La2YTi3O9 [P-3m1], pressure: 2 GPa; GGA-PBE; change in cell volume: -1.070 %
Cs4SnS4 [P-43m], +2.4% isotropic strain within the (001) plane; HSE06@PBE; calculated Eg^dir: 3.381 eV
Li6SbBi [R-3m]; GGA-PBE; ΘD (elastic): 299.3 K
kesterite Cu2ZnSnSe4 [I-4]; PBE+D3(BJ); ΔEf: -0.26 eV/atom; vs expt.: formation enthalpy = -392 kJ/mol (calorimetry of direct synthesis from the elements)
CaCd2V2O7 [Cmc21]; PBE+U; max. atomic spin moment ms: 1.010 μB
GeSSe, free-standing 2D crystal; HSEsol; calculated Eg: 0.55 eV
RhPtNi3Al10 [Pm]; GGA-PBEsol; average nearest-neighbor distance at the 10-coordinate Ni site: 2.510 Å
ZrC [R3m]; MACE-MPA-0 (machine-learned potential); atomic volume: 16.2 Å^3/atom; vs expt.: ZrC (Fm-3m): volume = 12.98 Å³/atom (298 K, diffraction)